Computed values

PBE run on Pb4Zr2Sb2O13 (Imm2), at 6 GPa (remark: doubtful) finished: hole effective mass m_h* harmonically averaged over directions = 0.882 mₑ
r²SCAN+rVV10 run on Ba2ZrPbO6 (Fm-3m, cubic), (111) biaxial strain, ε = -1.5% (remark: doubtful) finished: hole effective mass m_h* harmonically averaged over directions = 1.277 mₑ
PBE run on K2Au2I3F3 (Fmm2, orthorhombic) finished: hole effective mass m_h* harmonically averaged over directions = 1.010 mₑ
PBE run on HfSnSi2O8 (I-4m2, tetragonal) finished: hole effective mass m_h* harmonically averaged over directions = 2.408 mₑ, Voigt–Reuss–Hill shear modulus = 92.42 GPa, Young's modulus (Voigt–Reuss–Hill average) = 239.5 GPa, elastic constant C11 = 354.9 GPa, elastic constant C12 = 50.88 GPa
revTPSS run on tetragonal rutile SnO2, (001) biaxial strain, ε = +1.6% finished: hole effective mass m_h* harmonically averaged over directions = 1.409 mₑ, energy relative to the unstrained structure = 5.246 meV per atom, mean biaxial stress (tension positive) = 4.405 GPa
GLLB-SC run on ordered Ge1.5Si1.5N4 (Imm2, orthorhombic) finished: hole effective mass m_h* harmonically averaged over directions = 0.674 mₑ
GFN1-xTB (tight binding) run on 2H-WSe2, under biaxial strain of +1.5% in the (0001) plane, other dimensions fixed finished: hole effective mass m_h* harmonically averaged over directions = 0.711 mₑ, energy relative to the unstrained structure = 5.321 meV per atom, mean biaxial stress (tension positive) = 2.928 GPa; vs observed: WSe2 (monolayer, P63/mmc): hole mass 0.45 m_e (monolayer, temperature dependence of Shubnikov-de Haas oscillation amplitude)
PBEsol run on Y2SiWO8 (I-4, tetragonal), ε = +1.5% along [001], all other strain components zero (remark: doubtful) finished: hole effective mass m_h* harmonically averaged over directions = 3.528 mₑ
GFN1-xTB (tight binding) run on GeSi11 (C2, monoclinic) finished: hole effective mass m_h* harmonically averaged over directions = 0.289 mₑ, Voigt–Reuss–Hill shear modulus = 45.65 GPa, Young's modulus (Voigt–Reuss–Hill average) = 115.6 GPa, ν_VRH = 0.267, Vickers hardness (empirical model) = 6.893 GPa
r²SCAN+D3(BJ) run on ordered Sn0.25Ge0.75O2 (Cmmm, orthorhombic) finished: hole effective mass m_h* harmonically averaged over directions = 1.357 mₑ
PBEsol run on MgZn2S3 (P3m1, trigonal) finished: hole effective mass m_h* harmonically averaged over directions = 0.519 mₑ
GLLB-SC run on ScGa2BP4 (Pm, monoclinic), under 4 GPa pressure finished: hole effective mass m_h* harmonically averaged over directions = 0.649 mₑ
PBEsol run on SnGeSi2O8 (P321), P321 order with 100% unlike pairs (remark: doubtful) finished: hole effective mass m_h* harmonically averaged over directions = 3.935 mₑ
mBJ run on YIn4N5 (I4/m, tetragonal), (001) biaxial strain, ε = -0.75% finished: hole effective mass m_h* harmonically averaged over directions = 0.679 mₑ
PBE run on Pb2LuNbO6 (Fm-3m, cubic) (remark: doubtful) finished: hole effective mass m_h* harmonically averaged over directions = 2.676 mₑ
PBE run on Cd3Zn3STe5 (Cm, monoclinic) finished: hole effective mass m_h* harmonically averaged over directions = 0.208 mₑ
PBEsol run on Ga3PAs2 (P3m1, trigonal) finished: hole effective mass m_h* harmonically averaged over directions = 0.115 mₑ, Voigt–Reuss–Hill shear modulus = 46.36 GPa, Young's modulus (Voigt–Reuss–Hill average) = 115.1 GPa, elastic constant C11 = 143.6 GPa, elastic constant C12 = 43.33 GPa
PBE run on ordered Hf0.25Zr0.75O2 (Pm, monoclinic), under biaxial strain of +2.4% in the (001) plane, other dimensions fixed finished: hole effective mass m_h* harmonically averaged over directions = 2.481 mₑ
r2SCAN run on Li2GeMoO6 (R-3), at 6 GPa finished: hole effective mass m_h* harmonically averaged over directions = 1.851 mₑ
PBE+D3(BJ) run on Al2SbAs (P-4m2) finished: hole effective mass m_h* harmonically averaged over directions = 0.197 mₑ, Voigt–Reuss–Hill shear modulus = 35.11 GPa, Young's modulus (Voigt–Reuss–Hill average) = 88.58 GPa, elastic constant C11 = 115.9 GPa, elastic constant C12 = 24.18 GPa
GLLB-SC run on cubic antiperovskite Ca3NP finished: hole effective mass m_h* harmonically averaged over directions = 0.362 mₑ
PBE run on AlGa3O6 (R3) finished: hole effective mass m_h* harmonically averaged over directions = 1.540 mₑ
PBE run on In3Al2P4Sb (Cm) finished: hole effective mass m_h* harmonically averaged over directions = 0.323 mₑ
PBE run on S3MoO12 (R-3) finished: hole effective mass m_h* harmonically averaged over directions = 1.512 mₑ
PBEsol run on ordered CdS0.25Se0.5Te0.25 (Pm, monoclinic), (001) biaxial strain, ε = +1% (remark: doubtful: the gap is so narrow that the bands may be inverted) finished: hole effective mass m_h* harmonically averaged over directions = 0.129 mₑ
rev-vdW-DF2 run on MnNiP2S6 (C2) (remark: doubtful: the gap is so narrow that the bands may be inverted) finished: hole effective mass m_h* harmonically averaged over directions = 0.731 mₑ
PBEsol run on CdMnSSe (Cm, monoclinic) finished: hole effective mass m_h* harmonically averaged over directions = 1.122 mₑ, maximum site-projected spin moment = 4.100 μB
revTPSS run on ordered Na0.25Li1.75O (Cm, monoclinic), (010) biaxial strain, ε = +1% (remark: doubtful) finished: hole effective mass m_h* harmonically averaged over directions = 2.250 mₑ
PBE run on ZrTiN2O (Cm), at 20 GPa finished: hole effective mass m_h* harmonically averaged over directions = 0.847 mₑ
RPBE run on Cs2PbSnCl6 (P4/m, tetragonal) finished: hole effective mass m_h* harmonically averaged over directions = 0.250 mₑ
r2SCAN run on ordered Rb0.5Na0.5LiO (Pmn2_1, orthorhombic) finished: hole effective mass m_h* harmonically averaged over directions = 2.171 mₑ
PBE+U run on ordered Mg0.6Zn0.4O (R-3m, rhombohedral), under 4 GPa pressure finished: hole effective mass m_h* harmonically averaged over directions = 1.321 mₑ